DFT results

[DFT-r2SCAN] rhombohedral MoTi3C4 [No. 166]: bulk modulus = 289 GPa
[DFT-r2SCAN] monoclinic Sc3S4 [No. 12], (3 1 -1) face: surface energy = 0.6 J/m2
[DFT-HSE06] orthorhombic HOF [No. 19]: calculated least direct gap = 5.80 eV
[DFT-PBEsol] Hf3TiN4 [I4/mmm], (100) surface: surface energy = 1.6 J/m2
[r2SCAN+rVV10] monoclinic PdTl2As2Se5 [No. 15], (1 0 -1) face: surface energy = 0.3 J/m2
[r2SCAN+U] tetragonal Be4CuO5 [No. 115]: largest atomic moment = 0.63 μB, magnetisation = 0.00 T, lead of parallel spins over the best other order = -17 meV per magnetic atom
[DFT-r2SCAN] CuMgHg2GaTe5 [C2], (101) surface: surface energy = 0.3 J/m2
[DFT-r2SCAN] orthorhombic InRu2P [No. 59]: net moment = 0.0 μB/atom
[Boltzmann equation in PET-MAD, on a structure that the potential relaxed and DFT didn't] orthorhombic NbMg2O2F3 [No. 31], temperature: 300: share of the lattice thermal conductivity that is tunnelling between modes at 300 K by the Boltzmann equation in a learned potential = 2.83 %, share of the heat-carrying phonons' scattering that is by four-phonon collisions at 300 K by the Boltzmann equation in a learned potential = 5.4 %, free path beyond which half of the heat is carried at 300 K by the Boltzmann equation in a learned potential = 23.9 nm, lattice thermal conductivity along a at 300 K by the Boltzmann equation in a learned potential = 21.57 W/(m K), lattice thermal conductivity along b at 300 K by the Boltzmann equation in a learned potential = 2.60 W/(m K), lattice thermal conductivity along c at 300 K by the Boltzmann equation in a learned potential = 10.13 W/(m K)
[DFT-r2SCAN] h-MgO [No. 194], no spin: energy of formation = -2.9 eV/atom; vs observed: MgO (rock salt, Fm-3m): formation enthalpy -143.9 kcal/mol
[PBEsol+DMFT at 600 K with no U on the anions] alpha-Fe2O3, double counting: following, bands: pbesol, kelvin: 600, wavelength: 633: gap of the paramagnet in DMFT's optics = 2.7 eV, reflectance at 633 nm by DMFT = 11 %, absorption coefficient at 633 nm by DMFT = 0.0 per μm, photon energy at which an insulator's absorption reaches 5 per μm by DMFT = 3.2 eV, solar absorptance of a 200 nm film by DMFT = 7 %; vs observed: Fe2O3 (α, R-3c): band gap 2.2 eV (pure)
[DFT-r2SCAN] α-GaO(OH) [Pnma]: energy of formation = -1.7 eV/atom; vs observed: formation enthalpy -1.827 eV/atom (powder, from solubility measurements and heat-capacity entropy)
[r2SCAN+rVV10] zinc-blende CuCl, (1 1 0) face: surface energy = 0.2 J/m2
[Boltzmann equation in r2SCAN, with Be's mass set to 1] rhombohedral BeSiO3 [No. 167], temperature: 300, grain: 20, mass of: Be, mass: 1.0: mean lattice thermal conductivity in grains of 20 nm at 300 K by the Boltzmann equation in r2SCAN, with one element's mass changed = 8.18 W/(m K)
[r2SCAN+rVV10] monoclinic MoVTe2Cl6O3F7 [No. 6]: volume = 18 Å³/atom
[DFT-r2SCAN] hexagonal Ta2LiN3 [No. 193]: shear modulus = 184 GPa, Young's modulus = 445 GPa
[DFT-r2SCAN] HfTiN [Cmmm]: energy of formation = -1.4 eV/atom
[r2SCAN+rVV10] orthorhombic InCsO2 [No. 61]: volume = 21 Å³/atom
[AMSET (on HSE06's bands)] rhombohedral Y2CS [No. 166], wavelength: 850, thickness: 600, diameter: 5, bias: 1.2, gap: HSE06, bands: hse06: mobility of electrons in the photodiode = 566.2 cm²/(V s), mobility of holes in the photodiode = 144.8 cm²/(V s)
[Boltzmann equation in PET-MAD, on a structure that the potential relaxed and DFT didn't] orthorhombic Bi2GeO5 [No. 36], temperature: 300: share of the lattice thermal conductivity that is tunnelling between modes at 300 K by the Boltzmann equation in a learned potential = 26.00 %, share of the heat-carrying phonons' scattering that is by four-phonon collisions at 300 K by the Boltzmann equation in a learned potential = 15.0 %, free path beyond which half of the heat is carried at 300 K by the Boltzmann equation in a learned potential = 5.9 nm, lattice thermal conductivity along a at 300 K by the Boltzmann equation in a learned potential = 1.06 W/(m K), lattice thermal conductivity along b at 300 K by the Boltzmann equation in a learned potential = 1.36 W/(m K), lattice thermal conductivity along c at 300 K by the Boltzmann equation in a learned potential = 1.79 W/(m K)
[DFT-r2SCAN] orthorhombic Zr8Li3N12 [No. 65]: net moment = 0.0 μB/atom
[HSE06+D3] monoclinic BS [No. 12]: calculated band gap = 3.2 eV; vs observed: BS (rhombohedral (r-BS), R-3m): optical gap 3.1 eV (powder, absorption onset at 400 nm, p-type, UV-vis absorption)
[DFT-r2SCAN] orthorhombic IrSbS3 [No. 62], (0 0 1) face: surface energy = 0.2 J/m2
[DFT-r2SCAN] orthorhombic Y3CN [No. 70]: net moment = 0.1 μB/atom